crystal	space group	theory	result	lab value
Ar2F6NaSb	#225	DFT-HSE06	calculated min. direct gap 7.36 eV	-
H4Mg2Os	#63	DFT-HSE06	calculated min. direct gap 2.99 eV	-
Br2OSi	#81	DFT-HSE06	calculated min. direct gap 5.97 eV	-
Rb2KAs7	R3	HSEsol	calculated min. direct gap 2.14 eV; density 3.31 g cm⁻³	-
rock-salt barium oxide	-	r2SCAN+rVV10	calculated min. direct gap 2.27 eV	smallest direct gap 3.98 eV (NaCl type, single crystal, 2 K, direct gap at X point)
ThCN	C2/m	DFT-r2SCAN	calculated min. direct gap 2.17 eV	-
Br5CsSn2	#140	HSEsol	calculated min. direct gap 3.24 eV; calculated electronic band gap E_g with SOC included 2.94 eV; density 4.73 g cm⁻³; energy above the lowest-energy combination of other phases -15 meV/atom	optical gap 3.3 eV (powder, diffuse reflectance), band gap 3.3 eV (powder, diffuse reflectance)
NbOBrF2	Pc	DFT-HSE06	calculated min. direct gap 2.37 eV	-
indium hydroxide (In(OH)3)	#8	r2SCAN+rVV10	calculated min. direct gap 3.64 eV	In(OH)3 (Im-3): band gap 5.15 eV
Cl3Hg2KO3S	#36	DFT-HSE06	calculated min. direct gap 4.11 eV	-
Cu2LuRhS4	#26	DFT-HSE06	calculated min. direct gap 1.56 eV	-
BiBO3	R-3c	HSE06+D3	calculated min. direct gap 4.50 eV; calculated electronic band gap E_g with SOC included 3.02 eV; density 6.95 g cm⁻³; energy above the lowest-energy combination of other phases 33 meV/atom	-
BeBrCl	#46	DFT-HSE06	calculated min. direct gap 6.85 eV; density 2.17 g cm⁻³; energy above the lowest-energy combination of other phases 1 meV/atom	-
KSeO3	P21/m	DFT-HSE06	calculated min. direct gap 5.27 eV	-
B20 osmium monosilicide	-	DFT-PBE	calculated min. direct gap 0.55 eV	band gap 0.34 eV (direct)
sodium lanthanum sulfide (NaLaS2)	#166	HSEsol	calculated min. direct gap 3.77 eV; density 3.77 g cm⁻³; energy above the lowest-energy combination of other phases -38 meV/atom	-
lithium molybdate (Li2MoO4)	#148	DFT-r2SCAN	calculated min. direct gap 4.88 eV	-
YCu3Te3	R-3	DFT-HSE06	calculated min. direct gap 1.79 eV	YCu3Te3 (trigonal, P-3): band gap 0.72 eV (thermal gap from conductivity)
Ga2InOs	#113	DFT-HSE06	calculated min. direct gap 1.24 eV	-
Eu2HIF2	P-3m1	r2SCAN+rVV10	calculated min. direct gap 1.35 eV	-
Cl4Cs3Fr	#229	DFT-HSE06	calculated min. direct gap 6.48 eV	-
LiN2Nb	#166	DFT-HSE06	calculated min. direct gap 1.24 eV	-
CaH6Li2Sr	#123	DFT-HSE06	calculated min. direct gap 2.49 eV	-
CoCs2F6Rb	#225	DFT-r2SCAN	calculated min. direct gap 2.68 eV	-
double perovskite AlCa2O6Ta	-	DFT-HSE06	calculated min. direct gap 5.97 eV	-
BeNaP	#129	DFT-HSE06	calculated min. direct gap 2.30 eV	-
BiBr2CuS	#63	DFT-HSE06	calculated min. direct gap 1.16 eV	-
half-Heusler FeSbTa	-	DFT-r2SCAN	calculated min. direct gap 1.72 eV	-
niobium tetraiodide (NbI4)	#36	DFT-HSE06	calculated min. direct gap 1.01 eV	-
sodium orthosilicate (Na4SiO4)	#63	DFT-r2SCAN	calculated min. direct gap 3.77 eV	-
CaYAlO4	I4mm	DFT-HSE06	calculated min. direct gap 5.78 eV; density 4.69 g cm⁻³	-
Y3CHSe2	R3m	DFT-r2SCAN	calculated min. direct gap 1.08 eV	-